DFT results

Compound & Space group & System & experiment & Functional & Remark & Result \\
\hline
C10H12N2O8S2 & No. 2 & (001)-plane biaxial strain: -2% & - & HSE06+D3 & - & longest distance from H to its first shell of neighbours 1.081 Å \\
intermetallic Co3Cu3Al2 & No. 38 & (001)-plane biaxial strain: +1.5% & - & MACE-MPA-0 (machine-learned potential) & - & energy relative to the unstrained cell 3.833 meV/atom; mean in-plane stress, positive in tension 3.376 GPa \\
Ag2FeCuP2O8 & No. 81 & uniaxial [001] strain of +1.5% & - & r2SCAN meta-GGA & - & lattice constant a 5.513 Å; lattice constant c 6.179 Å; density 4.642 g/cm³; mean distance to the nearest neighbour 1.725 Å; shortest distance from Fe to its first shell of neighbours 1.967 Å; longest distance from Fe to its first shell of neighbours 1.967 Å \\
cesium calcium phosphide CsCaP & No. 129 & - & - & LDA (VWN) & - & theoretical band gap 1.5 eV \\
intermetallic Y2Cu2Al & No. 65 & - & - & r2SCAN meta-GGA & - & density 5.450 g/cm³; mean distance to the nearest neighbour 2.704 Å; lattice constant a 4.138 Å; lattice constant b 13.60 Å; lattice constant c 3.594 Å; mean distance from the Al site to its 2 nearest neighbours 2.682 Å \\
BaSrScNbO6 & R3 & - & - & DFT (PBEsol) & - & mean electron mass 0.68 m_e \\
strontium gold phosphide SrAuP & No. 119 & - & - & HISS & without LO-TO splitting & top optical phonon 346 cm-1 \\
GdH3 & P63/mmc & - & GdH3 (P-3c1): volume 10.13 Å³/atom (diffraction) & r2SCAN meta-GGA & - & volume 10 Å³/atom \\
PtCo3Ni & R3m & - & - & PET-OMat-S (machine-learned potential) & - & elastic constant C44 78.91 GPa; Poisson's ratio (Hill average) 0.292; longitudinal speed of sound in a polycrystal 5.348 km/s; transverse speed of sound in a polycrystal 2.897 km/s; elastic Debye temperature 419.2 K \\
gallium aluminum nitride Ga5Al2N7 & No. 44 & Imm2 ordered phase, 29% dissimilar pairs & - & r2SCAN meta-GGA & - & volume 11 Å³/atom \\
tantalum gallium selenide Ta2GaSe2 & No. 166 & (0001)-plane biaxial strain: -0.75% & - & r2SCAN+D3(BJ) & - & volume 19 Å³/atom \\
intermetallic MnCo3 & No. 187 & - & Co0.75Mn0.25 (alloy, Fm-3m): ordered moment 0.6 μB (for Co, average moment) & DFT-LDA & - & density of states within about 0.2 eV of the Fermi level 1.455 states/eV per atom; mean Fermi velocity 2.592 10⁵ m/s; spin polarisation near the Fermi level 9.47 %; largest spin moment on one atom 1.208 μB \\